Formula & Symmetry & Case & measured & Functional & Remark & Atomic volume [Å³/atom] \\
\hline
GaInPSb & R3m & +0.75% [0001] uniaxial strain & - & PBEsol & - & 27 \\
shandite-type Sn2Co3S2 & - & treated as non-magnetic & Sn2Co3S2 (R-3m): volume = 15.54 Å³/atom (diffraction) & PBEsol & - & 15 \\
PdRh & R-3m & (0001) plane strained biaxially by +2.25% & - & PET-MAD-S 1.6 (machine-learned potential) & - & 15 \\
CuCs2F6 & Fm-3m & -3% [111] uniaxial strain & unstrained CuCs2F6 (Fm-3m): volume = 19.41 Å³/atom (diffraction) & vdW-DF-cx & doubtful & 18 \\
Ga3AsSb2 & Imm2 & +1% [010] uniaxial strain & - & PBE & - & 28 \\
Zr2TiNiSi4 & Pm & -1% biaxial strain in the (010) plane & - & PET-OMAD-S (machine-learned potential) & - & 15 \\
rhombohedral TaBiBa2O6 & - & - & - & PBE & - & 16 \\
Nb3TaP4 & Pm & - & - & PBE & - & 17 \\
Hg2CdSe3 & P3m1 & - & - & WC & - & 29 \\
CuNiCo & P3m1 & - & - & PBE & - & 11 \\
Ga2HgBa2O6 & R-3m & - & - & PBEsol & - & 17 \\
Ti2WNbO8 & P2/m & - & - & PBE & - & 11 \\
WP & P63/mmc & - & WP (Pnma): volume = 14.39 Å³/atom (diffraction) & PET-OMat-S (machine-learned potential) & - & 15 \\
NiCoPt6Si8 & Cm & - & - & PBEsol & - & 14 \\
Al2Ga2PAs3 & Cm & +1% [100] uniaxial strain & - & PBEsol & - & 22 \\
CuScBr4 & C2/m & - & - & LDA & - & 24 \\